Calculations on SrClF [R-3m] with HSE06+D3 yield a calculated band gap of 6.86 eV.

Calculations on HfRhPd2 [P4/mmm] with r²SCAN yield a calculated band gap of 0.00 eV.

With r2SCAN+rVV10, we obtain for (ClOF3)2(Cl2) [P-1] a calculated band gap of 2.54 eV.

Calculations on NaBiW2O8 [I-4] with HSE06 yield a calculated band gap of 4.31 eV. As measured, NaBiW2O8 (alloy, I41/a) has a band gap of 3.47 eV (optical absorption).

Calculations on ZnCN2 [I-42d] with HSE06 yield a calculated band gap of 4.90 eV. When it is measured, the band gap is 4.32 eV (indirect gap).

With r²SCAN, we obtain for RbK3ZnO3 [P1] a calculated band gap of 2.08 eV.

Calculations on cubic CsPbBr3 [Pm-3m] with DD-RSH-CAM with spin-orbit coupling yield a calculated band gap of 1.51 eV.

Calculations on Na2TiN2 [P42/mcm] with HSE06 yield a calculated band gap of 3.02 eV.

With r²SCAN, we obtain for ArKTeF7 [Cmcm] a calculated band gap of 3.96 eV.

Calculations on Li2ZnB2O5 [P21] with HSE06 yield a calculated band gap of 6.47 eV.

With r2SCAN+rVV10, we obtain for (AsCl3)(AsOCl3) [Cm] a calculated band gap of 2.87 eV.

Calculations on Ca4MgCdSb4 [Cm] with r2SCAN+rVV10 yield a calculated band gap of 0.68 eV.

Calculations on Re2Be3Si [P63/mmc] with r²SCAN yield a calculated band gap of 0.00 eV.

Calculations on ZrP2S6 [R3] with r²SCAN yield a calculated band gap of 2.24 eV.

Calculations on Cu2GeN2 [I-42d] with HSEsol yield a calculated band gap of 1.39 eV.

Calculations on Pb2PdI6 [P21/c] with r2SCAN+rVV10 yield a calculated band gap of 0.93 eV.